Within r2SCAN+U, PbFeO3 in R-3 is found to have a m(Pb) of -0.09 μ_B and a m(Fe) of 3.92 μ_B. When PbFeO3 (charge-ordered orthorhombic perovskite superstructure, Cmcm) is measured, the ordered moment is 3.8 μB (for Fe, 2 K, neutron powder diffraction).

Within r2SCAN+rVV10, As4CaLa3 in Pm-3m, No. 221 is found to have a CIELAB lightness of 58, a CIELAB red-green coordinate a* of 0.00, a CIE b* of -2 and a colour coordinate C* (CIELAB) of 2.

GeRh4Sc2Si in Amm2, No. 38 was studied in r2SCAN, where its scandium 3d density of states at the Fermi energy per eV per scandium atom equals 0.38, its rhodium 4d density of states at the Fermi energy per eV per rhodium atom equals 0.44, its germanium 4s density of states at the Fermi energy per eV per germanium atom equals 0.040, its germanium 4p density of states at the Fermi energy per eV per germanium atom equals 0.25 and its silicon 3p density of states at the Fermi energy per eV per silicon atom equals 0.24.

AuC2GeSc4 in P-6m2, No. 187 was studied in r2SCAN, where its bulk modulus equals 110 GPa.